Calculated properties

1. NaPaN₂ (R3̄m, no. 166): r2SCAN+rVV10 electron density-of-states effective mass 5.71 m_0, electron effective mass in the lightest direction 1.96 m_0, m*e along the heaviest axis 6.67 m_0, CB to CB+1 separation ΔE at the CBM k-point 1.06 eV, hole density-of-states effective mass 3.12 m_0, smallest principal effective mass of holes 0.73 m_0
2. NaLi2NbSe4 (I-42m): r2SCAN+rVV10, at 0 K, by one route spontaneous polarization 0.0 μC cm⁻²
3. ThAuSn (P6₃/mmc, no. 194): DFT (r2SCAN) average volume per atom 25.4 A^3/atom
4. LiTl₂YCl₆ (Fm3̄m, no. 225): r2SCAN+rVV10 density 4.54 g/cm³, ΔE vs. competing phases 29 meV per atom, cohesive energy per atom 3.86 eV atom⁻¹; vs measured: LiTl2YCl6 (phase not stated): density = 4.58 g/cm³ (single crystal, 1% Ce-doped)
5. LiMgVO₄ (Cmcm, no. 63): DFT (r2SCAN) static εr 8.9; vs measured: static permittivity = 9.1 (microwave dielectric measurement)
6. beta-ZrNI, temperature: 300: r2SCAN+rVV10 fractional four-phonon contribution to the inverse lifetime of heat-carrying phonons at room temperature from Boltzmann transport theory at the r2SCAN level 5 %, phonon mean-free-path at a normalised accumulated thermal conductivity of 0.5 at room temperature (Peierls–Boltzmann equation, r²SCAN) 72.4 nm
7. InTeI (P6₃mc, no. 186): r2SCAN+rVV10 calculated band-gap energy 1.37 eV
8. Na₈Ga₂₆N₂₅ (P3m1, no. 156): DFT (r2SCAN) density 4.77 g/cm³, ΔE vs. competing phases 45 meV per atom, cohesive energy per atom 3.94 eV atom⁻¹
9. LaNiSn (P6̄m2, no. 187): DFT (r2SCAN) net spin moment 0.00 Bohr magnetons per atom
10. Sr₂PtGa (R3m, no. 160): DFT (r2SCAN) net spin moment 0.00 Bohr magnetons per atom
11. double perovskite Ba₂InSbO₆: hybrid DFT (HSE06) average volume per atom 14.2 A^3/atom
12. Ba₂YAgO₅ (P4/mmm, no. 123): G0W0 from r2SCAN calculated Eg,dir − Eg (G0W0, no excitonic effects) 0.14 eV
13. Ni₅Ga₆ (P3̄m1, no. 164): DFT (r2SCAN) formation energy -0.38 eV atom⁻¹
14. NaLi₂Sb (F4̄3m, no. 216): hybrid DFT (HSE06) calculated band-gap energy 1.21 eV
15. LiCuHfSe₂S (Cmcm, no. 63): DFT (r2SCAN) calculated band-gap energy 0.74 eV
16. ZrHg3 (Pm-3m): linear response in PBEsol electron-phonon interaction constant λ 0.54
17. BiAsTe₂Se (R3m, no. 160): r2SCAN+rVV10 calculated band-gap energy 0.66 eV
18. Sc₆FeTe₂ (P6̄2m, no. 189): DFT (r2SCAN) density 4.86 g/cm³, cohesive energy per atom 4.36 eV atom⁻¹, DOS at the Fermi level 0.845 per eV per atom
19. CaV2O6 (I4/mmm): DFT (r2SCAN) ε∞ 4.93, wavenumber of the softest optical phonon 64 cm⁻¹, maximum zone-center phonon frequency with LO-TO splitting 1148 cm⁻¹, highest principal index of refraction 2.39, largest principal Born effective charge of V 6.77 e
20. MgAg₄Cd₃ (R3̄m, no. 166), wavelength: 633, thickness: 10: PBEsol, from the optical spectrum plasma frequency ωp of the free electrons 7.71 eV
21. PtBeGe (C222₁, no. 20): DFT (r2SCAN) net spin moment 0.00 Bohr magnetons per atom
22. K₆AsOBr (F4̄3m, no. 216): vdW-DF-cx density 2.36 g/cm³, ΔE vs. competing phases 46 meV per atom
23. Ca₅Ti₂As₆ (Pbam, no. 55): DFT (r2SCAN) (remark: without LO-TO splitting) top zone-centre optical mode 345 cm⁻¹
24. Cd₇Se₆Cl₂ (P4̄m2, no. 115): r2SCAN+rVV10 mh* along the heaviest direction 49.44 m_0, splitting between the top two valence bands at the VBM 0.00 eV, smallest splitting between the lowest and next conduction bands near the conduction band minimum 0.92 eV, smallest separation ΔE_min to the next band for near-edge hole states 0.00 eV, mean conduction-band effective mass parallel to the layers 0.13 m_0
25. AgSbSe₂ (C2/c, no. 15): DFT (r2SCAN) density 6.02 g/cm³, ΔE vs. competing phases -9 meV per atom, cohesive energy per atom 2.86 eV atom⁻¹; vs measured: AgSbSe2 (halite, Fm-3m): density = 6.6 g/cm³
26. RbBiHf₂O₆ (R3, no. 146): DFT (r2SCAN) (remark: without LO-TO splitting) top zone-centre optical mode 807 cm⁻¹
27. Cs₆Ge₃Br₂Cl₁₀ (Cm, no. 8): r2SCAN+rVV10 calculated band-gap energy 1.88 eV
28. LiSc(CN₂)₂ (P2/m, no. 10): DFT (PBEsol) average volume per atom 11.2 A^3/atom
29. Mn2Pt4P (I4/mmm): DFT (r2SCAN) average volume per atom 15.0 A^3/atom
30. Ca2Nb2O7 (P21): DFT (r2SCAN) average volume per atom 12.7 A^3/atom; vs measured: volume = 12.75 Å³/atom (diffraction)
31. Fe2MnGa (P4/mmm): DFT (r2SCAN) signed spin polarisation of the current (majority +, minority −) 13 %, ħω_p (minimum over directions) 3.15 eV, maximum plasma frequency over all directions 3.68 eV, ρλ product 15.3 10⁻¹⁶ Ω m², resistivity–mean free path product along the most favorable axis 14.8 10⁻¹⁶ Ω m², ρλ along the worst axis 16.3 10⁻¹⁶ Ω m²
32. RbSbBr₂F₂ (P2₁/m, no. 11): DFT (r2SCAN) maximum zone-center phonon frequency without the nonanalytic correction 532 cm⁻¹